First-principles data

formula  space group  system  theory  remark  calculated minimum direct energy gap [eV]  observed
CsVO₃ (cesium vanadium trioxide)  Pbcm  -  GGA-PBE  it relaxed far from the starting structure  3.00  -
rhombohedral praseodymium orthoaluminate  -  -  DFT-LDA  4f levels left out  3.99  -
Cr2O3  R-3c  -  AM05  -  1.29  Cr2O3 (corundum, R-3c): smallest direct gap = 3.2 eV (film, 300 K, UV-Vis-IR absorption)
alpha-iron tetraphosphide  -  -  r²SCAN0  -  2.85  band gap = 0.32 eV (monoclinic, 300 K, thermal gap, twice the resistivity activation energy, resistivity vs temperature)
NaSmP₂S₆  P2₁/c  -  HSE06+D3  4f levels left out  3.89  -
cubic CaTiO3  Pm-3m  -  HSEsol  -  3.91  CaTiO3 (orthorhombic perovskite, Pnma): smallest direct gap = 3.5 eV (Gamma-Gamma, approximate)
NaSc(SeO₃)₂  Pnma  using the r²SCAN-relaxed structure  HSE06 hybrid DFT  -  5.44  optical gap = 5.5 eV (298 K, UV-vis diffuse reflectance)
CsCdInTe₃  C2/c  -  revPBE+D3  it relaxed far from the starting structure  1.38  band gap = 1.78 eV (direct)
rhombohedral Sb2Te3  R-3m  on the r2SCAN+rVV10 structure  LC-ωPBE  -  3.56  -
defect chalcopyrite cadmium indium telluride  I4̄  using the r2SCAN-rVV10 relaxed structure  G₀W₀@r²SCAN  -  1.90  smallest direct gap = 1.25 eV
monoclinic hafnium dioxide  P2₁/c  using the r²SCAN-relaxed structure  G₀W₀@r²SCAN  -  6.27  smallest direct gap = 5.61 eV (monoclinic, powder, 300 K, diffuse reflectance)
OsTe2  Pa-3  on the r2SCAN structure  HSE06 with spin-orbit coupling  -  0.33  -